Computed values

LiAl(PO4)(OH) (space group P-1, #2) | HSEsol | a-axis length 4.996 Å | cell length b 5.163 Å | c-axis lattice parameter 6.992 Å | α 106.48 deg | β 109.25 deg | lattice angle γ 98.04 deg [experiment: a = 5.18, b = 7.15, c = 5.04 Å (triclinic montebrasite, structure determination from earlier work, on the paper's own axes)]
Cs2Hg3S4 (space group Ibam, #72) | DFT (LDA) | a-axis length 6.193 Å | cell length b 11.402 Å | c-axis lattice parameter 13.888 Å [experiment: a = 6.278, b = 11.601, c = 14.431 Å (293 K, diffraction, on the paper's own axes)]
CeB6 (space group Pm-3m, #221) | r2SCAN+D3 (remark: in its own antiferromagnetic order) | magnetic moment per atom 0.00 Bohr magnetons per atom
GdFe3(BO3)4 (space group R32, #155) | HSE06+D3 | spin moment at the Gd site 6.90 Bohr magnetons | spin moment at the Fe site 4.06 Bohr magnetons
LiClO4 (space group Pnma, #62) | BEEF-vdW | formation energy from the elements -0.53 eV/atom [experiment: formation enthalpy = -381 kJ/mol (298.15 K)]
L12-ordered Fe3Pt | MS2 | mean atomic volume 12.5 Å3/atom [experiment: volume = 14.49 Å³/atom (diffraction)]
orthorhombic LaGaO3 (space group Pnma) | MS2 | G (polycrystalline average) 84.4 GPa | polycrystalline elastic modulus E 218 GPa | Poisson coefficient ν in the isotropic approximation 0.290 | elastic modulus C11 272 GPa | elastic modulus C12 103 GPa | elastic modulus C13 113 GPa
Tl3CuNb2Se12 (space group P21/c, #14) | HSEsol | calculated band gap 1.64 eV
α-BiB3O6 (space group C2), on the r2SCAN+rVV10 structure | DFT (r2SCAN) | optical dielectric constant 3.45 [experiment: electronic permittivity = 2.9 (monoclinic, single crystal, along b, 300 K, polarized IR reflectivity)]
EuIrGe3 (space group I4mm, #107) | RPBE | a-axis length 4.495 Å | c-axis lattice parameter 10.217 Å [experiment: a = 4.43, c = 10.041 Å (tetragonal BaNiSn3-type, powder XRD)]
Ca2ZnSi2O7 (space group P-421m, #113) | PBE+D3 (remark: of the electrons alone, at long wavelengths) | refr. index 1.75 | birefringence δ 0.0103 [experiment: refractive index = 1.6735 (at 589 nm, middle principal value)]
hexagonal TaSi2 | vdW-DF-cx | formation energy from the elements -0.53 eV/atom [experiment: formation enthalpy = -119 kJ/mol (298 K)]
B33 ZrPd | PET-OMATPES (a learned potential that was trained on r2SCAN), at its own relaxed structure and not DFT's | formation energy from the elements -0.69 eV/atom [experiment: ZrPd (Cm): formation enthalpy = -0.6353 eV/atom (high-temperature mixing calorimetry at 1400 K)]
K2Si4O9 wadeite | HSE06+D3 | mean atomic volume 11.8 Å3/atom [experiment: volume = 12.00 Å³/atom (diffraction)]
Cs2AgSbCl6 double perovskite | revPBE | calculated lowest direct bandgap 2.42 eV
PbFCl-type SrClF | r2SCAN+D3 | G (polycrystalline average) 29.0 GPa | polycrystalline elastic modulus E 74.4 GPa | Poisson coefficient ν in the isotropic approximation 0.281 | elastic modulus C11 97.7 GPa | elastic modulus C12 30.1 GPa | elastic modulus C13 43.5 GPa [experiment: C11 = 93.8 GPa (ultrasonic and Brillouin scattering), C12 = 29.6 GPa (ultrasonic and Brillouin scattering)]
full-Heusler Co2FeGe | DFT (PBE) | spin moment at the Co site 1.41 Bohr magnetons | spin moment at the Fe site 2.87 Bohr magnetons [experiment: ordered moment = 2.56 μB (for Fe, 5 K, powder neutron diffraction)]
ceria (CeO2) (space group Fm-3m) | B3LYP | elastic modulus C33 373 GPa | elastic modulus C44 49.5 GPa | elastic modulus C66 49.5 GPa [experiment: C44 = 60 GPa (fluorite, single crystal, 298 K)]
UAs2 (space group P4/nmm, #129) | HSE06+D3 | mean atomic volume 20.8 Å3/atom [experiment: volume = 21.15 Å³/atom (diffraction)]
cadmium ferrite (CdFe2O4) | r2SCANh | calculated lowest direct bandgap 2.89 eV [experiment: CdFe2O4 (alloy, Fd-3m): smallest direct gap = 2.1 eV (film, 130 nm, optical absorption)]
La4FeSb2Se10 (space group Pbcm, #57) | PBE0 | spin moment at the Fe site 3.42 Bohr magnetons
CsGdHgSe3 (space group Cmcm, #63) | r2SCANh | formation energy from the elements -1.48 eV/atom
Cr2SiO4 (space group Fddd, #70) | r2SCANh (remark: in its own antiferromagnetic order) | magnetic moment per atom 0.00 Bohr magnetons per atom
Cr2GeC MAX phase (space group P63/mmc, #194) | rev-vdW-DF2 | G (polycrystalline average) 89.8 GPa | polycrystalline elastic modulus E 233 GPa | Poisson coefficient ν in the isotropic approximation 0.300 | elastic modulus C11 293 GPa | elastic modulus C12 136 GPa | elastic modulus C13 138 GPa [experiment: shear modulus = 80 GPa (ultrasound), Young's modulus = 200 GPa (polycrystal), Poisson's ratio = 0.29 (211 MAX phase)]